| compound | space group | system | functional | remark | electron affinity [eV] | observed |
|---|---|---|---|---|---|---|
| orthorhombic germanium(II) selenide | - | sheet, 4L | HSE06@PBE | - | 3.51 | GeSe (Pnma): electron affinity = 4.27 eV (ionisation energy less the band gap) |
| zinc-blende ZnSe | F-43m | (110) surface, 8.0 Å film | PBEsol | - | 3.80 | electron affinity = 4.12 eV ((110) face, photoemission ionisation energy minus band gap) |
| rhombohedral ordered AlP0.5As0.5(11-20) | R3m | 7.9 Å slab | PBE+D3(BJ) | - | 4.36 | - |
| orthorhombic GaAl2P3(010) | Imm2 | 5.8 Å slab | r²SCAN | - | 4.94 | - |
| stishovite (silicon(IV) oxide) | P42/mnm | (110) slab, 5.9 Å slab | LDA | - | 4.17 | SiO2 (phase not stated): electron affinity = 0.9 eV |
| rhombohedral WSiC2(11-20) | R3m | 6.2 Å slab | PBEsol | - | 4.71 | - |
| WMoSTe3 | Pmc21 | sheet, 1 layer | HSE06@PBE | doubtful | 3.17 | - |
| gallium(III) antimonide(110) | - | 13.0 Å slab | SCAN | - | 4.13 | electron affinity = 4.06 eV (single crystal, (110) face, photoelectric threshold minus gap) |
| monoclinic SnMgO2(010) | P21/m | 7.0 Å slab | PBE+D3(BJ) | - | 2.86 | - |
| SrFI | P4/nmm | sheet, 2 layers | PBE+D3 | - | 2.22 | - |
| tetragonal ordered Al0.5Ga0.5As(100) | P-4m2 | 14.3 Å slab | LDA | - | 4.35 | - |
| ordered Sn0.5Ge0.5Se2 | - | sheet | PBE+D3(BJ) | - | 5.57 | - |
| trigonal Na2PdC2(11-20) | P-3m1 | 8.9 Å slab | HSE06@PBE | - | 2.99 | - |
| tetragonal niobium(III) nitride(110) | I41md | 7.2 Å slab | HSE06@PBE | - | 2.35 | - |
| Al2SeS | R3m | sheet, 2 layers | PBEsol | doubtful | 4.16 | - |
| orthorhombic GaB2As3(100) | Imm2 | 5.4 Å slab | PBE+D3 | - | 5.28 | - |